hexagonal HfTe$_{2}$ (P6$_{3}$mc) | r2SCAN+rVV10 | volume per atom: 31.3 A^3/atom
rhombohedral GeBi$_{2}$Se$_{4}$ (R3m) | r2SCAN+rVV10 | volume per atom: 27.8 A^3/atom
orthorhombic WIn$_{2}$SbO$_{8}$ (Cmmm) | r2SCAN (remark: without LO-TO splitting) | top zone-centre optical mode: 809 1/cm
K2Mg3SiP4 (C222) | PET-OMat-S (machine-learned potential) | volume per atom: 24.7 A^3/atom
tetragonal Ti$_{2}$FeIr$_{2}$PdAl$_{2}$ (P-4m2), (001)-plane biaxial strain: +2%, cell clamped out of plane | AM05 | calculated VBM–CBM gap: 0.00 eV
orthorhombic Li$_{2}$SiSSe$_{2}$ (Cmc2$_{1}$), same cell size and shape as Li$_{2}$GeSSe$_{2}$ | HSE06 (remark: without LO-TO splitting) | top zone-centre optical mode: 480 1/cm
orthorhombic SrCaAu$_{2}$Zn (Imm2), uniaxially strained by -1% along [001] | r2SCAN | volume per atom: 24.4 A^3/atom
tetragonal ZrNb$_{2}$Mo (P4/mmm) | r2SCAN | electrical resistivity at 300 K: 27.2 uOhm cm
cubic TaTiW$_{2}$ (Fm-3m) | LDA | formation energy from the elements: -0.04 eV atom⁻¹
B19 TiPd, +2.4% (100) biaxial strain | HSE12 (remark: without LO-TO splitting) | top zone-centre optical mode: 228 1/cm
tetragonal CaNiCuSi$_{2}$ (I-4m2) | LDA | calculated VBM–CBM gap: 0.00 eV
orthorhombic PdF$_{4}$ (Fdd2), +1.6% (001) biaxial strain | r2SCAN (remark: doubtful) | static relative permittivity: 5.0
monoclinic Zn$_{2}$SnSiN$_{4}$ (Pm) | r2SCAN | lattice parameter a: 5.248 angstrom | unit cell dimension b: 3.201 angstrom | c-axis length: 5.785 angstrom | density ρ: 5.702 g/cm³ | ⟨d$_{NN}$⟩: 1.861 angstrom | lattice parameter β (conventional cell): 90.90 deg
Na3Ag3Sb2 (R-3m) | HSE06 (remark: doubtful: it includes the strain energy of another functional's geometry) | formation energy from the elements: -0.32 eV atom⁻¹
tetragonal MgNb$_{2}$Ni$_{3}$ (P4/mmm), +1.6% (001) biaxial strain | HSEsol | calculated VBM–CBM gap: 0.00 eV
tetragonal Au$_{2}$Zn (I4/mmm) | r2SCAN | volume per atom: 16.3 A^3/atom
tetragonal GaAlPSb (P-4m2) | r2SCAN | volume per atom: 24.5 A^3/atom
hexagonal Cu$_{5}$Si (P-62m), uniaxially strained by -1% along [11-20] | PBEsol (remark: without LO-TO splitting) | top zone-centre optical mode: 298 1/cm
cubic ScTaAl$_{4}$ (F-43m) | PET-MAD-S 1.6 (machine-learned potential) | lowest optical-branch frequency at the BZ center (negative for an imaginary mode): 143.3 1/cm
monoclinic MgHg$_{2}$S$_{3}$ (Cm) | HSE06 | lattice parameter a: 4.142 angstrom | unit cell dimension b: 12.36 angstrom | c-axis length: 5.809 angstrom | density ρ: 5.825 g/cm³ | ⟨d$_{NN}$⟩: 2.490 angstrom | mean interatomic distance between sulfur and its 4 nearest neighbouring atoms: 2.526 angstrom
D022 TaAl$_{3}$ (I4/mmm) | MACE-MPA-0 (machine-learned potential) | volume per atom: 15.3 A^3/atom [observed: volume = 15.75 Å³/atom (293 K, diffraction)]
tetragonal CuAgHgSiTe$_{4}$ (I-4) | OFR2 | volume per atom: 29.0 A^3/atom
monoclinic Al$_{4}$SiO$_{8}$ (C2/m) | PBEsol | Θ$_{D}$ (elastic): 867.6 K
rhombohedral Pb$_{2}$Zn$_{2}$Se$_{3}$Te (R3m) | mTASK | calculated VBM–CBM gap: 1.74 eV